scandium indium nitride Sc3InN4 in R-3m, carbon atom occupying a nitrogen lattice site (CN) (next to 3 In and 3 Sc), 25% C | PBEsol | lattice constant a 3.206 Å | lattice constant c 31.84 Å | mean distance from the doped site to its 6 nearest neighbours 2.333 Å | change in volume per atom 2.856 %
In2Ga2P2SbAs in Pm | r²SCAN | volume 25.6 Å³/atom
KAg2AsO4 in I-42m, (100) slab, 14.7 Å film | PBE+D3 (remark: doubtful: it includes the strain energy of another functional's geometry) | surface energy 0.50 J/m2
Si3Ge2C7 in Cm | LDA (remark: doubtful: it includes the strain energy of another functional's geometry) | energy of formation 0.60 eV/atom
GeSiCSn in R3m, (11-20) slab, 3.7 Å film | PBE | ionization energy 4.78 eV
gallium antimonide GaSb in I-4m2, (100) slab, 13.6 Å film | PBEsol | surface energy 0.52 J/m2
hafnium tantalum niobium carbide HfTa2NbC3 in R3m, neutral missing hafnium atom (VHf), 28-atom cell, from the pure elements | PET-OMAD-S (machine-learned potential) | defect formation energy 6.25 eV
MgZnO2 in P3m1, neutral Zn vacancy (site 2 of 2), 32-atom cell | r²SCAN | computed widest gap near the Fermi level 2.052 eV | computed gap between filled and empty levels 0.100 eV; vs measured: MgZnO2 (alloy, P63mc): band gap 4.5 eV (film)
rock-salt PbS | PET-OMat-S (machine-learned potential) | longitudinal speed of sound in a polycrystal 3.385 km/s | transverse speed of sound in a polycrystal 1.892 km/s | elastic Debye temperature 208.9 K; vs measured: longitudinal speed of sound 3.65 km/s (from the elastic moduli and density), transverse speed of sound 1910 m/s (NaCl type), Debye temperature 228 K
ThFe2CSi in Cmcm | PBEsol | volume 13.7 Å³/atom
palladium indium antimonide Pd2InSb in Pmma, (100) slab, 5.3 Å film | PET-OMat-S (machine-learned potential) | surface energy 0.45 J/m2
Ti2N2O in Cmc21 | WC (remark: doubtful: it includes the strain energy of another functional's geometry) | energy of formation -2.05 eV/atom